mBJ predicts that Cd3SSe2TeZn (Pm) (2/2 superlattice) (remark: doubtful: the cells may differ in a second way, such as a distortion that only some of them made, so their differences needn't come from the stated change) has a harmonic average of the effective mass of holes over crystal directions of 0.517 mₑ.

PET-OMAD-S (machine-learned potential) gives CuAu-I-type GaSb0.5As0.5 (1/1 superlattice) a B_0 of 54 GPa.

PBEsol gives CdCuInMn (P4mm) a mass density of 8.833 g/cm^3, a mean nearest-neighbour distance of 2.759 Å, a length of lattice vector a of 3.032 Å, a unit-cell edge length c of 7.068 Å and an average bond length from In to its 12 closest atoms of 2.864 Å.

r²SCAN gives S2SeTeZn4 (Cm) (1/1 superlattice) an enthalpy of formation of -0.79 eV atom⁻¹.

PBE gives HfO4V (Cmmm) (1/1 superlattice) a largest on-site spin moment of 0.834 Bohr magnetons.

PW91 predicts that an atomically thin sheet of SeTeW (remark: doubtful) has a conduction band minimum below the vacuum level of 3.79 eV.

PET-OMat-S (machine-learned potential) predicts that CCrFeN (P3m1) (2/2 superlattice) has a cell volume per atom of 9.6 Å³/atom.

PBE gives Al3Au (I4/mmm) (remark: doubtful: it includes the strain energy of another functional's geometry) an enthalpy of formation of -0.12 eV atom⁻¹.

r²SCAN predicts that rock-salt hafnium(III) nitride (Fm-3m) has a DOS near E_F (about ±0.4 eV) of 0.296 states/eV per atom.

r2SCAN+D3(BJ) predicts that In3GaSe2S2 (P3m1) has a harmonic average of the effective mass of holes over crystal directions of 0.324 mₑ.

HSE06 predicts that an atomically thin sheet of CdCl2 (cadmium dichloride) has a theoretical band gap of 5.12 eV.

revPBE+D3(BJ) predicts that As2Ge2P2PbSn (Cm) (2/2 superlattice) has an enthalpy of formation of 0.03 eV atom⁻¹.

r2SCAN+D3(BJ) gives an atomically thin sheet of SnS2 (stannic sulfide) (two monolayers stacked with a 180° twist, sulfur above deeper-lying sulfur) a conduction band minimum below the vacuum level of 5.21 eV.

PBE+D3 gives a sheet of BiSbTe3 (two layers, parallel, Te over a deeper Te) (remark: doubtful) an IP of 4.88 eV.

PET-OMat-S (machine-learned potential) gives GeLaPt (I4_1md) a cell volume per atom of 23.4 Å³/atom.

PET-OMat-S (machine-learned potential) gives NbTe4 (niobium tetratelluride) (P4/mcc) a cell volume per atom of 30.0 Å³/atom. As measured, NbTe4 (P4/mcc) has a volume of 27.67 Å³/atom (diffraction).

LDA predicts that Pt4S3Se4Te (P3m1) has a DOS near E_F (about ±0.4 eV) of 0.531 states/eV per atom.

r²SCAN gives TiWO4 (P-421m) (2 + 2 superlattice) a DOS near E_F (about ±0.4 eV) of 0.501 states/eV per atom.

LDA predicts that Ca2MgSi2Sr (Pmc2_1) (1/1 superlattice) (remark: doubtful: it includes the strain energy of another functional's geometry) has an enthalpy of formation of -0.43 eV atom⁻¹.

r2SCAN+rVV10 predicts that MoSTe (R3m) has an enthalpy of formation of -0.63 eV atom⁻¹.

rev-vdW-DF2 gives an atomically thin sheet of WTe2 (tungsten(IV) telluride) a length of lattice vector a of 3.546 Å, a mean nearest-neighbour distance of 2.741 Å and a z_max − z_min of the atomic positions of 3.644 Å.

LDA predicts that GaLiSSe (P2/m) (1/1 superlattice) has a cell volume per atom of 17.0 Å³/atom.

SevenNet-0 (machine-learned potential) predicts that BiCuMn2NiSb (P-4m2) (2/2 superlattice) has an elastic constant C44 of 20.90 GPa.

optB86b-vdW gives GaIn3S2SeTe (P3m1) (1/1 superlattice) a m_e* of 0.12 mₑ.

PBE+D3(BJ) predicts that an atomically thin sheet of AsSbSe2Te (two monolayers stacked with a 180° twist, selenium above arsenic) has an interlayer binding energy E_b of the two sheets of 0.407 J m-2.

SevenNet-0 (machine-learned potential) predicts that ordered SnS0.5Te0.5 (R-3m) has a cell volume per atom of 28.6 Å³/atom.

PET-OMAD-S+D3(BJ) (machine-learned potential) gives an atomically thin sheet of SSeSi an enthalpy of formation of -0.47 eV atom⁻¹.

PBEsol predicts that chalcopyrite ZnSnAs2 (I-42d) has an enthalpy of formation of -0.15 eV atom⁻¹. Measurements on it find a formation enthalpy of -58.6 kJ/mol.

TPSS predicts that CsCl-type caesium iodide (Pm-3m) (remark: doubtful: the result may have an error that comes from the set-up or the analysis) has a m_e* of 0.39 mₑ. Measurements on it find an electron mass of 0.42 m_e (CsCl type, band mass, not polaron mass).

LDA gives BiScO3 (bismuth scandium oxide) (R3m) a theoretical band gap of 2.57 eV.

CHGNet 0.3.0 (machine-learned potential) gives ordered Mg0.5Zn0.5O (P3m1) (1/1 superlattice) a cell volume per atom of 12.3 Å³/atom.

PBEsol gives AuCu2PdSn4 (Pmm2) (2/2 superlattice) a cell volume per atom of 19.8 Å³/atom.